Computed values

1. K2Hf4Mo3Si3O24 (C2): r²SCAN, of the electrons alone, at long wavelengths Δn 0.016, real part of the refractive index 1.760
2. Ge5S18 (P2): r²SCAN, of the electrons alone, at long wavelengths Δn 0.318, real part of the refractive index 2.135
3. Cu2Ti3Nb2O12 (C2): HSE06, of the electrons alone, at long wavelengths Δn 0.105, real part of the refractive index 2.206
4. Pb2FeNbO6 (R3): PBEsol+U, of the electrons alone, at long wavelengths Δn 0.097, real part of the refractive index 2.789
5. LiAlW2O8 (Cm): r²SCAN+U, of the electrons alone, at long wavelengths Δn 0.264, real part of the refractive index 2.005
6. pyrochlore Y2Ti2O7 (Fd-3m): r²SCAN, of the electrons alone, at long wavelengths Δn 0.000, real part of the refractive index 2.319 [expt.: refractive index 2.34 (quoted bulk value)]
7. KNa2PO4 (P21/c): r²SCAN, of the electrons alone, at long wavelengths Δn 0.010, real part of the refractive index 1.512
8. aluminum metaborate (AlB3O6) (P63/m): r²SCAN, of the electrons alone, at long wavelengths Δn 0.128, real part of the refractive index 1.564
9. Na2W2O7 (Cmce): r²SCAN, of the electrons alone, at long wavelengths Δn 0.200, real part of the refractive index 1.759
10. CaMgMn2O4 (Cmmm): HSE06, on the structure from r²SCAN, of the electrons alone, at long wavelengths Δn 0.003, real part of the refractive index 1.987
11. KAs8O12(AsF6) (Pmmm): HSE06, of the electrons alone, at long wavelengths Δn 0.243, real part of the refractive index 1.557
12. vanadium dioxyfluoride (VO2F) (Pmm2): r²SCAN+U, of the electrons alone, at long wavelengths Δn 0.821, real part of the refractive index 1.991